Computed values

With DFT-HSE06, we obtain for MgIn2S4 (space group I41/amd) a calculated largest energy gap near the Fermi level of 2.798 eV and a calculated highest occupied to lowest unoccupied eigenvalue gap of 2.798 eV.
With DFT-r2SCAN, we obtain for SnGeSi2O8 (space group C2, #5) a calculated largest energy gap near the Fermi level of 4.113 eV and a calculated highest occupied to lowest unoccupied eigenvalue gap of 4.113 eV.
Calculations on a neutral phosphorus vacancy in Al3PAs2 (space group Cc, #9) (cell size N_atoms = 36) with HSEsol yield a calculated largest energy gap near the Fermi level of 0.761 eV and a calculated highest occupied to lowest unoccupied eigenvalue gap of 0.000 eV.
Calculations on a neutral aluminum vacancy in InAlO3 (space group R3c, #161) (cell size N_atoms = 40) with DFT-PBE yield a calculated largest energy gap near the Fermi level of 2.237 eV and a calculated highest occupied to lowest unoccupied eigenvalue gap of 0.000 eV.
With HSE06@PBE, we obtain for Hf3Ge3N8 (space group R3, #146) a calculated largest energy gap near the Fermi level of 2.236 eV and a calculated highest occupied to lowest unoccupied eigenvalue gap of 2.236 eV.
Calculations on Ta substituting for W in TiWO5 (space group Cc) (1 in 4) with DFT-r2SCAN yield a calculated largest energy gap near the Fermi level of 2.193 eV and a calculated highest occupied to lowest unoccupied eigenvalue gap of 0.037 eV.
Experimentally, Al0.75Ga0.25N (alloy, wurtzite, P63mc) has a band gap of 5.25 eV (film, 300 K, deep-UV photoluminescence). Calculations on a neutral interstitial oxygen atom in GaAl3N4 (space group R-3m, #166) (cell size N_atoms = 32) with HSE06@PBE yield a calculated largest energy gap near the Fermi level of 4.303 eV and a calculated highest occupied to lowest unoccupied eigenvalue gap of 4.303 eV.
With LDA+U, we obtain for MgMnO2 (space group C2/m) a calculated largest energy gap near the Fermi level of 2.202 eV and a calculated highest occupied to lowest unoccupied eigenvalue gap of 2.202 eV.
With DFT-HSE06, we obtain for a nitrogen-on-oxygen substitution (site 1 of 3) in GeSi3O8 (space group C2/m, #12) (N doping level: 12.5%) a calculated largest energy gap near the Fermi level of 2.565 eV, a calculated highest occupied to lowest unoccupied eigenvalue gap of 2.512 eV, a total magnetization of the cell of 1 μB and a largest atomic spin magnetic moment of 0.605 μB.
With HSE06@PBE, we obtain for a sodium-on-potassium substitution in KCaCO3F (space group P-6m2, #187) (sublattice concentration 1/4) a calculated largest energy gap near the Fermi level of 6.075 eV and a calculated highest occupied to lowest unoccupied eigenvalue gap of 6.075 eV.
Calculations on a lithium-on-sodium substitution in B1 sodium hydride (sublattice concentration 1/16) with revPBE yield a calculated largest energy gap near the Fermi level of 3.856 eV and a calculated highest occupied to lowest unoccupied eigenvalue gap of 3.856 eV.
Calculations on a neutral tellurium vacancy in Ga4TeSe3 (space group P3m1, #156) (cell size N_atoms = 32) with HSE06@PBE yield a calculated largest energy gap near the Fermi level of 0.561 eV and a calculated highest occupied to lowest unoccupied eigenvalue gap of 0.561 eV.
With DFT (LDA), we obtain for N substituting for O in calcite-type GaBO3 (space group R-3c) (16.7% N) a calculated largest energy gap near the Fermi level of 2.365 eV and a calculated highest occupied to lowest unoccupied eigenvalue gap of 0.385 eV.
Calculations on ZnCdGe2P4 (space group I-4, #82) with AM05 yield a calculated largest energy gap near the Fermi level of 1.034 eV and a calculated highest occupied to lowest unoccupied eigenvalue gap of 1.034 eV.
With DFT-PBE, we obtain for a neutral gallium antisite on the phosphorus site (next to 4 Al) in Ga3Al2P2As3 (space group R3m, #160) (cell size N_atoms = 30) a calculated largest energy gap near the Fermi level of 0.606 eV and a calculated highest occupied to lowest unoccupied eigenvalue gap of 0.000 eV.
Measurements on CdSnO3 (perovskite) find a band gap of 3.0 eV. Calculations on CdSnO3 (space group C2/m) with HSE06@PBE yield a calculated largest energy gap near the Fermi level of 2.239 eV and a calculated highest occupied to lowest unoccupied eigenvalue gap of 2.239 eV.
With DFT-PBE, we obtain for a magnesium-on-scandium substitution in ScB3O6 (space group C2, #5) (sublattice concentration 1/4) a calculated largest energy gap near the Fermi level of 4.515 eV and a calculated highest occupied to lowest unoccupied eigenvalue gap of 0.000 eV.
With PBE+D3(BJ), we obtain for Al5P4As (space group R3m, #160) a calculated largest energy gap near the Fermi level of 1.336 eV and a calculated highest occupied to lowest unoccupied eigenvalue gap of 1.336 eV.
Calculations on MgGeTi2O6 (space group R3, #146) with DFT (LDA) (remark: doubtful) yield a calculated largest energy gap near the Fermi level of 1.567 eV.
Calculations on a neutral indium vacancy in a sheet of BiInSe3 (cell size N_atoms = 20) with DFT-PBE yield a calculated largest energy gap near the Fermi level of 0.910 eV and a calculated highest occupied to lowest unoccupied eigenvalue gap of 0.000 eV.
Calculations on magnesium monosulfide (space group P63mc, #186) with B3LYP yield a calculated largest energy gap near the Fermi level of 4.988 eV and a calculated highest occupied to lowest unoccupied eigenvalue gap of 4.988 eV.
With r2SCAN+D3(BJ), we obtain for Hf2ZrSe6 (space group C2/m, #12) a calculated largest energy gap near the Fermi level of 0.717 eV and a calculated highest occupied to lowest unoccupied eigenvalue gap of 0.717 eV.
With GFN1-xTB (tight binding), we obtain for a phosphorus-on-selenium substitution (site 4 of 4) in Mo4S3Se4Te (space group Pm, #6) (sublattice concentration 1/8) (remark: doubtful: it relaxed to a cell whose proportions differ from the given one's by over 8%) a calculated largest energy gap near the Fermi level of 0.519 eV and a calculated highest occupied to lowest unoccupied eigenvalue gap of 0.000 eV.
Calculations on a neutral selenium vacancy in a sheet of gallium monoselenide (cell size N_atoms = 36) with HSE06@PBE yield a calculated largest energy gap near the Fermi level of 1.339 eV and a calculated highest occupied to lowest unoccupied eigenvalue gap of 1.339 eV.
Measurements on Ba2ScTaO6 (Fm-3m) find a band gap of 4.66 eV (powder, diffuse reflectance). Calculations on Ba2ScTaO6 (space group P4/mmm) with DFT-PBEsol yield a calculated largest energy gap near the Fermi level of 1.118 eV and a calculated highest occupied to lowest unoccupied eigenvalue gap of 1.118 eV.
Calculations on a neutral Ga-on-Cu antisite in Cu2GaInO4 (space group P-3m1) (32-atom cell) with DFT-r2SCAN yield a calculated largest energy gap near the Fermi level of 0.546 eV and a calculated highest occupied to lowest unoccupied eigenvalue gap of 0.546 eV.
With DFT-HSE06, we obtain for a neutral Si-on-Hf antisite (site 1 of 2) in Hf2ZrSi3N8 (space group P1) (28-atom cell) a calculated largest energy gap near the Fermi level of 3.561 eV and a calculated highest occupied to lowest unoccupied eigenvalue gap of 3.561 eV.
With DFT-r2SCAN, we obtain for a phosphorus-on-germanium substitution in GeSi7 (space group Pm, #6) (sublattice concentration 1/4) a calculated largest energy gap near the Fermi level of 0.526 eV and a calculated highest occupied to lowest unoccupied eigenvalue gap of 0.000 eV.
In the lab, HfSe2 (P-3m1) shows a band gap of 1.13 eV (n-type). Calculations on a neutral selenium vacancy in 1T-hafnium(IV) selenide (cell size N_atoms = 27) with DFT (LDA) yield a calculated largest energy gap near the Fermi level of 0.575 eV and a calculated highest occupied to lowest unoccupied eigenvalue gap of 0.000 eV.
Experiment gives Si (Cmcm) a band gap of 1.3 eV (Si24, orthorhombic, direct, approximate value). Calculations on open-framework elemental silicon (Si24) (space group Cmcm, #63) with DFT-HSE06 yield a calculated largest energy gap near the Fermi level of 1.059 eV and a calculated highest occupied to lowest unoccupied eigenvalue gap of 1.059 eV.
With DFT-PBE, we obtain for Hf3ZrO8 (space group Amm2, #38) a calculated largest energy gap near the Fermi level of 4.530 eV and a calculated highest occupied to lowest unoccupied eigenvalue gap of 4.530 eV.
With rSCAN, we obtain for sulvanite-type copper niobium sulfide a calculated largest energy gap near the Fermi level of 1.813 eV and a calculated highest occupied to lowest unoccupied eigenvalue gap of 1.813 eV.